| crystal | symmetry | system | method | remark | result | expt. |
|---|---|---|---|---|---|---|
| Pt3 S8 Sn1 | - | sheet | HSEsol | - | computed Eg (direct) 2.603 eV | - |
| Cd1 Zn2 | P6/mmm | - | DFT-r2SCAN | without LO-TO splitting | highest optical phonon frequency at Γ 187 cm-1 | - |
| tetragonal lead titanium oxide | - | biaxial ε∥ = -1.2%, (001) plane | DFT-PBEsol | - | volume per atom 12.8 Å³/atom | unstrained PbTiO3 (P4mm): volume = 12.63 Å³/atom (diffraction) |
| O1 Ta1 Te1 | Cmmm | - | SevenNet-0 (machine-learned potential) | doubtful: it relaxed to a cell whose proportions differ from the given one's by over 8% | min. optical phonon freq. at Γ (imag. as negative) -30.27 cm-1 | - |